Computed values

Task: estimate the DD-PBE0 result for TaCsAs2O8 [C2/m].
Answer: calculated E_g 6.58 eV

Task: estimate the HSE result for TlCsF2 [C2/m].
Answer: calculated E_g 4.78 eV

Q: What does LDA give for the (010) surface of Ca2AlBiO6 [P21/c] (8.4 Å film)?
A: The calculated E_g is 0.66 eV.

Task: estimate the GGA-PBEsol result for Bi2SSe2 (100) [Pnma] (11.5 Å thick layer).
Answer: calculated E_g 1.00 eV

Q: What does HSE give for the (100) surface of Na2TlPO4 [I-42m] (11.2 Å film)?
A: The calculated E_g is 3.60 eV.

Task: estimate the vdW-DF3-opt1 result for Cs3TeO4F [P-43m].
Answer: calculated E_g 3.27 eV

In experiments on bulk RuO2 (phase not stated), the band gap is 0 eV (metallic, no gap).
Task: estimate the HSE result for the (100) surface of RuO2 [C2/m] (6.9 Å film).
Answer: calculated E_g 0.00 eV

Task: estimate the r²SCAN result for scandium antimonide (11-20) [P63/mmc] (6.1 Å thick layer) (remark: doubtful: the gap is so narrow that the bands may be crossed or inverted).
Answer: calculated E_g 0.09 eV

Measurements on RhP2 (P21/c) find a band gap of 1.0 eV (298 K, one-figure value compiled from Landolt-Börnstein).
Task: estimate the HSE result for arsenopyrite-type rhodium diphosphide [P21/c].
Answer: calculated E_g 0.93 eV

Task: estimate the HSE result for Y4MgTe5 (100) [I4/m] (9.6 Å thick layer).
Answer: calculated E_g 0.00 eV

Q: What does HSE give for PtSnTiSe6 [P312]?
A: The calculated E_g is 0.86 eV.

Q: What does HISS give for AuSn2Sb [R-3m]?
A: The calculated E_g is 0.00 eV.

Task: estimate the HSE result for GaAlMn2Ge2 [Imma].
Answer: calculated E_g 0.00 eV

Task: estimate the HSE result for a film, in (110) orientation, of Fe2Ge (~11 Å thick, outermost Fe replaced by Ru).
Answer: calculated E_g 0.00 eV

Q: What does HISS give for In2AgSc3 (110) [P4/mmm] (7.1 Å thick layer)?
A: The calculated E_g is 0.00 eV.

Task: estimate the HSE result for Ca4GeS5 (100) [I4] (13.3 Å thick layer).
Answer: calculated E_g 3.03 eV

Task: estimate the HISS+SOC result for SnRhTe (100) [P21/c] (11.8 Å thick layer).
Answer: calculated E_g 0.41 eV

Q: What does HSE03 give for a (11-20) film of Mg2PbS3 (about 8 Å thick (on the ordered crystal's own axes), with Hg for the outermost Pb)?
A: The calculated E_g is 1.46 eV.

Task: estimate the HSE result for GaAcF6 [R-3m].
Answer: calculated E_g 8.56 eV

Task: estimate the HSEsol result for Bi2ZrHf3P2 [P3m1].
Answer: calculated E_g 0.00 eV

Q: What does HSE give for In3Pd4Hf (100) [I4/mmm] (9.3 Å thick layer)?
A: The calculated E_g is 0.00 eV.

Q: What does r²SCAN give for MoTa2Ge2Si4 (001) [C2] (6.6 Å thick layer)?
A: The calculated E_g is 0.00 eV.

Q: What does HSE give for LuSeO3Cl (010) [Pnma] (3.4 Å thick layer)?
A: The calculated E_g is 6.20 eV.

Task: estimate the HSE result for Al4La3 [Immm].
Answer: calculated E_g 0.00 eV

Q: What does r²SCAN give for Cd2ZnMg3S3Se3 [Cm]?
A: The calculated E_g is 2.22 eV.

Task: estimate the r²SCAN result for Ag2S3 [Fdd2].
Answer: calculated E_g 1.24 eV

Q: What does GGA-PBEsol give for Al2Ta3C [P4132]?
A: The calculated E_g is 0.00 eV.

Task: estimate the HISS result for Fe4ZrGe2 [P42/mnm].
Answer: calculated E_g 0.00 eV

Task: estimate the HSE06+D3(BJ) result for TaHf2Se3Te3 [Cm].
Answer: calculated E_g 0.00 eV

Task: estimate the HSE result for Cu2SnS3 [Cc].
Answer: calculated E_g 0.57 eV

Q: What does HISS+SOC give for CsO3Br (11-20) [R3m] (6.4 Å thick layer)?
A: The calculated E_g is 6.97 eV.

Task: estimate the HSE06@PBE result for BiInO3 [Pnma].
Answer: calculated E_g 3.62 eV